First-principles data

According to HSE06@PBE, a (0001) film of SiO2 (around 7 angstroms thick, outermost oxygen swapped out for selenium) has an electron affinity of 3.7 eV.
According to SevenNet-l3i5 (machine-learned potential), orthorhombic BaSrCuO3 (barium strontium copper oxide) [Imm2, No. 44] has a lowest optical phonon at the zone centre (negative if imaginary) of 96.61 cm⁻¹.
At the PET-MAD-S 1.6 (machine-learned potential) level, trigonal ZrTaNb2N4 (zirconium tantalum niobium nitride) [P3m1, No. 156] shows a volume of 11 Å³/atom.
At the DFT (PBEsol) level, the monoclinic Ti5C2N3 (100) surface [C2/m, No. 12] (d_slab = 10.1 Å) (remark: doubtful: the k-mesh, or the interpolation on it, may be too coarse) shows a density of states within about 0.2 eV of the Fermi level of 0.333 states/eV per atom.
According to DFT (PBE), the rhombohedral C (10-11) surface [R-3, No. 148] (hydrogen-terminated film, 13.4 Å thick) has an electron affinity of 0.4 eV.
Experiment gives NbSn2 (Fddd) a = 5.626, b = 9.874, c = 19.116 Å (diffraction, on the paper's own axes). At the DFT (PBEsol) level, orthorhombic NbSn2 intermetallic [Fddd, No. 70] shows a lattice constant a of 5.626 Å, a lattice constant b of 9.812 Å and a lattice constant c of 19.06 Å.
At the DFT (PBE) level, a P substitutional on C (P_C) (3-fold site) in orthorhombic NaLi3C4 (sodium lithium carbide) [Pmm2, No. 25] (substitution level 1/16) shows a net spin moment of the cell of 1 μB and a largest spin moment on one atom of 0.240 μB.
Experimentally, GaSb (P63mc) has a band gap of 0.84 eV (nanostructure, monochromated valence EELS onset). At the HSE06@PBE level, the 2H-GaSb (11-20) surface (d_slab = 10.8 Å) shows a calculated smallest direct gap of 1.572 eV.